According to PBE, trigonal intermetallic Ti3Ta3Ru4Cu2 [P-3m1] has a volume of 15 Å³/atom.
According to vdW-DF-cx, W [Im-3m] has a volume of 16 Å³/atom. As measured, it has a volume of 15.85 Å³/atom (diffraction).
At the PBEsol level, orthorhombic TiGe2SiO8 [Pmmn] shows a volume of 9 Å³/atom.
According to PBEsol, orthorhombic CuInSnO4 (copper indium tin oxide) [Imma] has a volume of 13 Å³/atom.